Simulation summary

LDA run on C6H3I2NO3 (P-1) (remark: doubtful: it includes the strain energy of another functional's geometry) finished: formation energy = -0.2 eV per atom
PBEsol run on Ni3Sb (P6_3/mmc) finished: volume per atom = 12 Å³ per atom; vs experimental value: Ni3Sb (Pmmn): volume = 13.02 Å³/atom (diffraction)
MACE-MPA-0 (machine-learned potential) run on Mg2ZrPbO6 (R3) finished: shear modulus (VRH average) = 72.14 GPa, E_VRH = 184.6 GPa, stiffness matrix element C11 = 247.4 GPa, stiffness matrix element C12 = 104.7 GPa, stiffness matrix element C13 = 84.03 GPa, stiffness matrix element C33 = 221.8 GPa
r2SCAN run on CaSb4 (P2_1/c) finished: density = 4.782 g/cm^3, average nearest-neighbor distance ⟨dNN⟩ = 2.892 angstrom, lattice constant a = 6.163 angstrom, lattice constant b = 6.328 angstrom, cell length c = 9.487 angstrom, β (conventional cell) = 98.32 degrees
MACE-MPA-0 (machine-learned potential) run on GeSiC (I-4m2), (001) in-plane biaxial strain of +1.5% (remark: doubtful: it relaxed to a cell whose proportions differ from the given one's by over 8%) finished: strain energy per atom = 3.109 meV per atom, mean in-plane stress σ∥ (positive = tensile) = 2.314 GPa
PET-OMat-S (machine-learned potential) run on Sn2Si4GeC (Pm), +2.25% shear deformation between [001] and [010] finished: strain energy per atom = 1.306 meV per atom, τ_shear = 0.903 GPa
mBEEF run on scheelite LiLuF4 finished: calculated band gap = 8.7 eV; vs experimental value: band gap = 11.0 eV (scheelite)
PBEsol run on LaBaO2Br (I4mm) finished: frequency of the lowest Γ-point optical mode (negative values denote imaginary frequencies) = 43.25 cm⁻¹
r2SCAN+D3(BJ) run on BaP2O4H4 (Ccce), ε_[001] = +1%, uniaxial finished: calculated band gap = 5.5 eV
HSE06 run on Cu2AuIn4 (C2/m) finished: calculated band gap = 0.0 eV
MACE-MPA-0 (machine-learned potential) run on Ag2CuNTe4 (P-42c) finished: highest zone-center phonon frequency of the computed cell = 385.3 cm⁻¹, energy relative to the I-4 ordering = -1.455 meV per atom
PBEsol run on Mn3Ir4Ga (Pmmm) (remark: doubtful) finished: density of electronic states g(E) within roughly 0.2 eV on either side of the Fermi level = 0.592 states/eV per atom, degree of spin polarisation around EF = 0.32 %, shear modulus (VRH average) = 135.3 GPa, E_VRH = 345.1 GPa, maximum atom-resolved spin moment = 2.885 μB, Poisson's ratio νH in the Hill approximation = 0.275
PBEsol run on Gd4SnPTe2 (Cmmm), P2/m order with 62% unlike pairs finished: density of electronic states g(E) within roughly 0.4 eV on either side of the Fermi level = 1.677 states/eV per atom, degree of spin polarisation around EF = -77.17 %, maximum atom-resolved spin moment = 6.941 μB, total energy with respect to the P2/m configuration with 46% unlike-atom pairs = 26.43 meV per atom
HSE06 run on Cd2Zn3STe4 (R3m), +2.25% shear deformation between [1-100] and [11-20] finished: average nearest-neighbor distance ⟨dNN⟩ = 2.600 angstrom, shortest Te nearest-neighbour distance = 2.638 angstrom, longest Te–neighbour distance in the first coordination sphere = 2.811 angstrom
MACE-MPA-0 (machine-learned potential) run on Zr3Ru3Ge2Si (P-62m) finished: formation energy = -0.9 eV per atom
r2SCAN run on V4Mo3Ru2 (P-3m1), at 2 GPa finished: volume per atom = 14 Å³ per atom
rMS-RPBEl run on IrCo3 (Pm-3m), with the lattice vectors of IrPd3 finished: magnetic moment = 1.7 μB/atom
PBEsol run on Ti3CrSi4 (R-3m) finished: formation energy = -0.5 eV per atom
r2SCAN run on YIn2BiTe4 (P2/m) finished: bulk modulus B0 = 31 GPa
PET-MAD-S 1.6 (machine-learned potential) run on Y2Ni2CGe2 (C2/m), 12 GPa finished: volume per atom = 15 Å³ per atom
BLYP run on BaScCoO6 (P312) finished: magnetic moment = 0.4 μB/atom
r2SCAN run on BaGe3O4 (P-62c) finished: conduction-band effective mass = 0.53 mₑ
PBEsol run on AuGaCl4 (I-4) finished: frequency of the lowest Γ-point optical mode (negative values denote imaginary frequencies) = -32.52 cm⁻¹
r2SCAN run on TiV2CrC4 (R3m), -0.75% biaxial strain in the (0001) plane finished: εzz (z normal to the (0001) plane) = 0.446 %